compound	space group	case	lab value	theory	remark	result
RhCu4	I4/mmm, No. 139	-	-	DFT-r2SCAN	-	resistivity times mean free path, ρλ (along c) 10.95 10⁻¹⁶ Ω m²
ScSeF	P6_3/mmc, No. 194	-	-	GW (G0W0 from r²SCAN)	-	calculated smallest direct gap 2.356 eV
Ag2MgGeS2Se2	Fmm2	-	-	DFT-PBEsol	-	formation energy -0.47 eV per atom
RuNiMgGa	F-43m, No. 216	-	-	DFT-HSE06	-	density of states within about 0.2 eV of the Fermi level 0.293 states/eV per atom; mean Fermi velocity 7.693 10⁵ m/s; shear modulus (Hill average) 90.08 GPa; Young's modulus (Hill average) 227.5 GPa; elastic constant C11 255.0 GPa; elastic constant C12 112.0 GPa
RbTaO3	Pm-3m	-	RbTaO3 (C2/m): volume 16.53 Å³/atom (diffraction)	r²SCAN+D3(BJ)	-	volume 13.0 Å³ per atom
monoclinic ZnWO4	-	-	-	evGW0@r²SCAN	-	calculated smallest direct gap 4.975 eV
Ca6AgAuAl4	I4/mmm, No. 139	-	-	DFT-PBEsol	-	density 3.726 g/cm³; mean distance to the nearest neighbour 3.133 Å; lattice constant a 5.156 Å; lattice constant c 21.90 Å; mean distance from the Al site to its 14 nearest neighbours 3.378 Å
chalcopyrite AgGaS2	I-42d	-	volume 21.15 Å³/atom (diffraction)	optB88-vdW	-	volume 22.6 Å³ per atom
ordered Mg0.5Zn0.5O	P-4m2, No. 115	ε_biax = -1.5% in the (001) plane	Mg0.5Zn0.5O (alloy): band gap 4.5 eV (film, metastable solid solution)	r²SCAN0	-	calculated band gap 4.48 eV
VNb2CN2	Amm2, No. 38	-	-	DFT-PBEsol	-	bulk modulus 318 GPa
SrZnAgSn2	I-4m2	-	-	MS0	doubtful: it includes the strain energy of another functional's geometry	formation energy -0.42 eV per atom
Ti4TaV3Mn2	Amm2	+1% uniaxial strain along [100]	-	DFT (LDA)	-	density of states within about 0.2 eV of the Fermi level 1.454 states/eV per atom
BeZn3Se2Te2	Pmm2, No. 25	-	-	DFT-HSE06	-	calculated smallest direct gap 2.268 eV
NbWGe	P-62m, No. 189	-	-	PET-OMAD-S (machine-learned potential)	-	shear modulus (Hill average) 98.60 GPa; Young's modulus (Hill average) 257.0 GPa; elastic constant C11 358.7 GPa; elastic constant C12 162.9 GPa; elastic constant C13 157.8 GPa; elastic constant C33 293.6 GPa
3R-MoSe2	R3m	+1.5% uniaxial strain along [1-100]	-	GFN1-xTB (tight binding)	-	lowest optical phonon at the zone centre (negative if imaginary) 128.3 cm⁻¹
CaAg4P2	Cmmm, No. 65	5 GPa	-	DFT-r2SCAN	without LO-TO splitting	highest zone-center phonon frequency 440 cm⁻¹
PbTaO3	Pm-3m, No. 221	-	-	DFT-r2SCAN	-	lowest optical phonon at the zone centre (negative if imaginary) 51.48 cm⁻¹
Ba2GeO4	Ama2, No. 40	-	-	rigid-ion Morse (force field)	-	volume 18.7 Å³ per atom
IrIn2	C2/m, No. 12	-	-	DFT-PBEsol	-	density of states within about 0.2 eV of the Fermi level 0.432 states/eV per atom; shear modulus (Hill average) 36.97 GPa; Young's modulus (Hill average) 99.78 GPa; Poisson's ratio (Hill average) 0.349; longitudinal speed of sound in a polycrystal 3.680 km/s; transverse speed of sound in a polycrystal 1.770 km/s
CsScTe2	R3m	-	-	DFT-r2SCAN	-	mean electron effective mass 0.67 electron masses
Cd5STe3Se	P1	-	-	DFT-PBEsol	-	mean electron effective mass 0.06 electron masses
LiHfPtGa	F-43m, No. 216	-	-	PET-OMAD-S (machine-learned potential)	-	shear modulus (Hill average) 57.04 GPa; Young's modulus (Hill average) 150.7 GPa; elastic constant C11 178.0 GPa; elastic constant C12 121.3 GPa; elastic constant C44 90.83 GPa; Poisson's ratio (Hill average) 0.321
PtIn2	Fm-3m	+2.25% uniaxial strain along [110]	-	rVV10	without LO-TO splitting	highest zone-center phonon frequency 128 cm⁻¹
AgRh2Si	P4/mmm, No. 123	-	-	MACE-MPA-0 (machine-learned potential)	-	lowest optical phonon at the zone centre (negative if imaginary) 84.75 cm⁻¹
TaV2N	C2/m, No. 12	-	-	DFT-PBEsol	-	volume 12.1 Å³ per atom
RbLaPbF6	P3, No. 143	-	-	DFT-PBEsol	-	elastic constant C13 34.81 GPa; elastic constant C33 96.68 GPa; elastic constant C44 22.62 GPa; Poisson's ratio (Hill average) 0.314; longitudinal speed of sound in a polycrystal 3.722 km/s; transverse speed of sound in a polycrystal 1.940 km/s
CN	Pnnm, No. 58	-	-	DFT-HSE06	-	calculated smallest direct gap 6.086 eV
ordered Ga0.25Al0.75P0.25As0.75	Cm, No. 8	-	-	DFT-r2SCAN	-	formation energy -0.61 eV per atom
ordered Hf0.5Zr0.5S2	P2/m, No. 10	-3% [010] uniaxial strain, lateral dimensions fixed	-	DFT (LDA)	-	calculated smallest direct gap 0.590 eV
ordered Hf1.5Ti0.5Pd	P4mm, No. 99	ε_biax = -2.4% in the (001) plane	-	DFT-r2SCAN	-	calculated band gap 0.00 eV
Sn4ZnPbS2Te4	Cm, No. 8	-	-	DFT-PBEsol	doubtful	static dielectric constant 57.8
MgS	P63mc	-	MgS (Fm-3m): highest zone-centre phonon 240 cm⁻¹ (infrared spectroscopy)	DFT-PBEsol	without LO-TO splitting	highest zone-center phonon frequency 410 cm⁻¹